{"compound": "Cs2Ni3F8", "space_group": "C2/m", "method": "r2SCAN+U", "cell volume per atom [A^3/atom]": 17.1}
{"compound": "Co2FeGa", "space_group": "Fm-3m", "method": "r2SCAN", "formation energy per atom [eV atom⁻¹]": -0.25, "observed": "formation enthalpy = -103 kJ/mol (give or take 0.027, at 298 K, by direct synthesis calorimetry)"}
{"compound": "BaTeSe2", "space_group": "P-421m", "method": "r2SCAN+rVV10", "calculated E_g (direct) [eV]": 1.34}
{"compound": "Sc2Zr3S5", "space_group": "P-6m2", "system": "(10-11) surface plane", "method": "r2SCAN+rVV10", "specific surface energy [J/m²]": 1.63}
{"compound": "MnRhO2(SeO3)", "space_group": "Pna21", "method": "r2SCAN+U+rVV10", "net magnetization [Bohr magnetons per atom]": 0.50}
{"compound": "La2ScN3", "space_group": "Cm", "method": "r2SCAN", "cell volume per atom [A^3/atom]": 16.3}
{"compound": "ScGaTe", "space_group": "P-3m1", "method": "a learned potential, on a structure that the potential relaxed and DFT didn't", "V_MLIP (MLIP-relaxed geometry, not DFT-relaxed) [A^3/atom]": 24.83, "MLIP formation energy (MLIP-relaxed structure, no DFT relaxation) [eV atom⁻¹]": -0.794, "ΔE_MLIP vs. competing phases (MLIP-relaxed, not DFT-relaxed) [meV atom⁻¹]": 225}
{"compound": "BiAlRuTe5", "space_group": "Pnma", "method": "r2SCAN+rVV10", "calculated E_g [eV]": 0.36}
{"compound": "BaTi2O4", "space_group": "Pmmn", "method": "r2SCAN+U", "net magnetization [Bohr magnetons per atom]": 0.00}
{"compound": "NaRuO3", "space_group": "Imma", "method": "HSE06", "calculated E_g [eV]": 1.12}
{"compound": "SeO2", "space_group": "Cccm", "method": "r2SCAN+rVV10", "ρ [g/cm³]": 3.54, "energy above the convex hull of competing phases [meV atom⁻¹]": 46, "cohesive energy of the solid [eV atom⁻¹]": 3.51, "observed": "SeO2 (downeyite, P42/mbc): density = 4.15 g/cm³"}
{"compound": "Co2As2O7", "space_group": "C2", "method": "r2SCAN+U", "ρ [g/cm³]": 4.80, "energy above the convex hull of competing phases [meV atom⁻¹]": 21}
{"compound": "Mg2VRh5B2", "space_group": "P4/mbm", "method": "r2SCAN", "modulus of rigidity [GPa]": 98, "elastic modulus (E) [GPa]": 254}
{"compound": "FeOCl", "space_group": "Pca21", "method": "r2SCAN+U+rVV10", "formation energy per atom [eV atom⁻¹]": -1.31, "observed": "FeOCl (orthorhombic): formation enthalpy = -410 kJ/mol"}
{"compound": "CaMgSi", "space_group": "F-43m", "method": "r2SCAN", "net magnetization [Bohr magnetons per atom]": 0.00}
{"compound": "MgTi3O4", "space_group": "Pm-3m", "method": "r2SCAN+U", "magnetisation μ₀M with spins free to rotate [T]": 0.00, "net magnetic moment per magnetic atom with unconstrained spin directions [Bohr magnetons]": 0.00}
{"compound": "CaCu2O2", "space_group": "I41/amd", "system": "(100) surface plane", "method": "r2SCAN", "specific surface energy [J/m²]": 0.76}
{"compound": "antiperovskite Ca3SnO", "space_group": "Pm-3m", "method": "AFQMC on the volume (against r2SCAN)", "volume correction ΔV/V from AFQMC [%]": 0.0}
{"compound": "Ba2CoO4", "space_group": "P21/c", "method": "r2SCAN+U", "K_0 [GPa]": 65}
{"compound": "Sr2CrOsO6", "space_group": "P21/m", "method": "r2SCAN+U", "formation energy per atom [eV atom⁻¹]": -2.45}
{"compound": "Hg2ZnSe2I2", "space_group": "C2", "method": "HSE06", "calculated E_g (direct) [eV]": 2.08, "calculated electronic band gap E_g with SOC included [eV]": 1.95}
{"compound": "Ni9Ge", "space_group": "P4/mmm", "method": "r2SCAN", "formation energy per atom [eV atom⁻¹]": -0.08}
{"compound": "FeVO3", "space_group": "R-3", "system": "transition: Curie", "method": "r2SCAN+U fit to orders, Monte Carlo", "T_C (energy-mapping method) [K]": 546, "observed": "FeVO3 (phase not stated): Curie temperature = 445 K (approximate; small spontaneous net moment vanishes, vibrating coil magnetometer)"}
{"compound": "Ti2MoFe6", "space_group": "I41/amd", "method": "r2SCAN", "maximum local moment m_max [Bohr magnetons]": 2.53, "magnetization [T]": 1.24, "magnitude of the spin polarisation of the Fermi-level density of states [%]": 11, "E(lowest non-FM order) − E(FM) [meV per magnetic atom]": 166}